We ran SOGGA on the (100) surface plane of InCu2Pd8 in C2/m (t_film = 13.2 Å) and found that its work function is 4.8 eV.
When YAsO in Cm is calculated with rev-vdW-DF2, the density of states within about 0.4 eV of the Fermi level is 0.150 states/eV per atom.
When Zn substituting for Co in Sc4IrCo2 in R-3m (1 in 8) is calculated with r²SCAN+rVV10, the substitution energy is -0.7 eV.
When a neutral Se vacancy (next to 3 Cd and 1 Mg) in ordered Mg0.2Cd0.8S0.6Se0.4 in P1 (supercell size: 30 atoms, reference: pure elements) is calculated with PBEsol, the formation energy is 2.8 eV.
We ran PBEsol on the (100) surface of FeCoPt4Ni2 in I4/mmm (9.5 Å film) and found that its mean distance to the nearest neighbour is 2.576 Å, its distance between the film's outermost nuclei is 7.519 Å and its shortest distance between two atoms is 2.544 Å.
We ran PBEsol on a neutral Te vacancy (site 3 of 4) in ordered Cd0.8Zn0.2Se0.2Te0.8 in Cm (supercell size: 30 atoms, reference: pure elements) and found that its formation energy is 2.5 eV.
When Na substituting for Hf in AlB2-type HfB2 in P6/mmm (1 out of 8) is calculated with r2SCAN, the density of states within about 0.4 eV of the Fermi level is 0.128 states/eV per atom.
When GaBAl3N5 in Cm is calculated with WC (remark: doubtful: it includes the strain energy of another functional's geometry), the energy of mixing from Ga2Al3N5 and B2Al3N5 in the Imm2 structure is 40.69 meV/atom.
We ran r²SCAN+D3(BJ) on Br substituting for S (site 3 of 3) in ordered Hf0.5Zr0.5S1.5Te0.5 in P-3m1 (1 out of 18) and found that its density of states within about 0.4 eV of the Fermi level is 0.272 states/eV per atom.
When the (001) surface plane of Zn2Ag2Au3 in C2/m (t_film = 12.6 Å) is calculated with optB88-vdW, the work function is 4.8 eV.
When Hf substituting for Ca (site 2 of 3) in AuCa5Si2 in Fmmm (1 out of 20) is calculated with r²SCAN+rVV10+SOC, the density of states within about 0.4 eV of the Fermi level is 0.523 states/eV per atom.
We ran SCAN+rVV10 on the (100) surface of LaPtAuSi2 in P4/nmm (8.6 Å film) and found that its density of states within about 0.2 eV of the Fermi level is 0.548 states/eV per atom.
We ran HSE06 on ordered Hf0.8Zr0.2Co in P4/mmm and found that its calculated band gap is 0.0 eV.
When the (110) surface plane of ordered W1.5Mo0.5Cr in P4/mmm (t_film = 6.5 Å) is calculated with r2SCAN, the mean distance to the nearest neighbour is 2.566 Å, the distance between the film's outermost nuclei is 4.415 Å and the shortest distance between two atoms is 2.510 Å.
When the (110) surface plane of MnHf3N in Cmcm (t_film = 6.2 Å) is calculated with PET-OMat-S (machine-learned potential), the surface energy is 1.8 J/m2.
When Y substituting for Ca (next to 4 Ca and 12 Pt) in Pt8LaCa3 in Cm (1 out of 9) is calculated with r2SCAN, the density of states within about 0.4 eV of the Fermi level is 0.567 states/eV per atom.
When the (110) surface of MgTi4Rh5 in P4/mmm (4.4 Å film) is calculated with PBEsol, the calculated band gap is 0.0 eV.
We ran LDA on a neutral Al-on-Ga antisite defect (site 2 of 6) in AlGa6N3P4 in R3m (supercell size: 42 atoms, reference: pure elements) (remark: doubtful: it includes the strain energy of another functional's geometry) and found that its formation energy is -0.3 eV.
When the (11-20) surface plane of AuCaAs in P63mc (t_film = 6.6 Å) is calculated with TM, the ionization energy is 4.5 eV.
We ran r²SCAN-L on Sc5GeS4 in I4/m and found that its density of states within about 0.2 eV of the Fermi level is 0.465 states/eV per atom.
When Ca substituting for Lu in PdLuLiGe in F-43m (1 out of 8) is calculated with r2SCAN, the substitution energy is 0.6 eV.
When the (11-20) surface plane of PdAs2O6 in P-31m (t_film = 4.9 Å) is calculated with PBEsol, the surface energy is 0.5 J/m2.
We ran LDA on Zr substituting for Ca in CaSnO3 in R-3 (1 in 8) and found that its calculated widest gap near the Fermi level is 1.928 eV and its calculated gap between filled and empty levels is 1.235 eV. As measured, undoped CaSnO3 (R-3) has a band gap of 4.4 eV (powder, optical absorption).
When Si8P7N in Cm is calculated with vdW-DF2, the volume is 21 Å³/atom.